DFT results

When NaCl-type scandium monosulfide is calculated with r²SCAN, the electronic density of states near the Fermi level (within about 0.2 eV) is 0.515 states/eV per atom, the Fermi-surface average of vF is 7.507 10⁵ m/s, the directionally averaged bare plasma frequency is 6.682 eV and the direction-averaged resistivity scaling figure of merit (ρ0λ) is 8.688 10⁻¹⁶ Ω m².

When NaHg2 (P6/mmm, #191) is calculated with GGA-PBEsol, the electronic density of states near the Fermi level (within about 0.2 eV) is 0.312 states/eV per atom, the Fermi-surface average of vF is 10.03 10⁵ m/s, the GH is 13.32 GPa, the aggregate Young's modulus Y (VRH) is 35.27 GPa, the elastic stiffness c11 is 64.47 GPa and the elastic stiffness c12 is 33.55 GPa.

When In (I4/mmm) is calculated with GGA-PBE, the electronic density of states near the Fermi level (within about 0.2 eV) is 0.470 states/eV per atom, the Fermi-surface average of vF is 14.32 10⁵ m/s, the directionally averaged bare plasma frequency is 10.03 eV, the bare in-plane plasma frequency ωp,ab is 10.11 eV, the c-axis unscreened plasma energy is 9.858 eV and the direction-averaged resistivity scaling figure of merit (ρ0λ) is 7.548 10⁻¹⁶ Ω m². As measured, it has a plasma energy of 10.9 eV (unrestricted Drude plus two-Lorentz fit).

We ran LDA (VWN) on TiW2Al (P4/mmm, #123) and found that its electronic density of states near the Fermi level (within about 0.2 eV) is 0.690 states/eV per atom and its Fermi-surface average of vF is 4.040 10⁵ m/s.

When CsCl-type RhY is calculated with GGA-PBE (remark: doubtful), the electronic density of states near the Fermi level (within about 0.2 eV) is 0.522 states/eV per atom and the Fermi-surface average of vF is 4.924 10⁵ m/s.

When LaRh2Si2 (I4/mmm, #139) is calculated with GGA-PBEsol, the electronic density of states near the Fermi level (within about 0.2 eV) is 0.522 states/eV per atom, the directionally averaged bare plasma frequency is 4.018 eV, the bare in-plane plasma frequency ωp,ab is 3.457 eV, the c-axis unscreened plasma energy is 4.953 eV, the direction-averaged resistivity scaling figure of merit (ρ0λ) is 14.36 10⁻¹⁶ Ω m² and the product of resistivity and electron mean free path in the ab plane is 17.08 10⁻¹⁶ Ω m².

We ran r²SCAN on rock salt lanthanum antimonide (-2% biaxial strain in the (001) plane) (remark: doubtful) and found that its electronic density of states near the Fermi level (within about 0.2 eV) is 0.085 states/eV per atom.

We ran GGA-PBE on HfWN (P3m1, #156) (on the lattice of HfWC) and found that its electronic density of states near the Fermi level (within about 0.2 eV) is 0.382 states/eV per atom and its Fermi-surface average of vF is 5.692 10⁵ m/s.

When face-centered cubic palladium (+1.5% biaxial strain in the (001) plane) is calculated with GGA-PBEsol, the electronic density of states near the Fermi level (within about 0.2 eV) is 2.115 states/eV per atom, the Fermi-surface average of vF is 2.997 10⁵ m/s, the directionally averaged bare plasma frequency is 7.474 eV, the bare in-plane plasma frequency ωp,ab is 7.481 eV, the c-axis unscreened plasma energy is 7.462 eV and the direction-averaged resistivity scaling figure of merit (ρ0λ) is 4.056 10⁻¹⁶ Ω m². In experiments on unstrained Pd (Fm-3m), the plasma energy is 5.5 eV and the plasma energy is 6.5 eV (crystalline, Drude fit).

We ran GGA-PBEsol on L12 Pt3In (Pm-3m) and found that its electronic density of states near the Fermi level (within about 0.2 eV) is 0.750 states/eV per atom, its Fermi-surface average of vF is 3.922 10⁵ m/s, its directionally averaged bare plasma frequency is 4.945 eV and its direction-averaged resistivity scaling figure of merit (ρ0λ) is 9.394 10⁻¹⁶ Ω m².

When hcp lithium (+3% uniaxial strain along [0001], other dimensions held) is calculated with GGA-PBE, the electronic density of states near the Fermi level (within about 0.2 eV) is 0.482 states/eV per atom, the Fermi-surface average of vF is 7.920 10⁵ m/s, the directionally averaged bare plasma frequency is 6.553 eV, the bare in-plane plasma frequency ωp,ab is 6.647 eV, the c-axis unscreened plasma energy is 6.361 eV and the direction-averaged resistivity scaling figure of merit (ρ0λ) is 9.750 10⁻¹⁶ Ω m². In experiments on unstrained Li (Im-3m), the plasma energy is 6.4 eV (by fitting optical data) and the plasma energy is 6.4 eV (Drude fit to optical data).

We ran r²SCAN on Heusler HfPd2Al (Fm-3m, #225) (at 16 GPa) and found that its electronic density of states near the Fermi level (within about 0.2 eV) is 0.531 states/eV per atom and its Fermi-surface average of vF is 4.882 10⁵ m/s.